How well do first-principles methods describe C12H6N4 (P-1)?

Volume
- calculated, r2SCAN+rVV10: 10.29 Å³/atom
- lab: 10.86 Å³/atom (150 K, diffraction)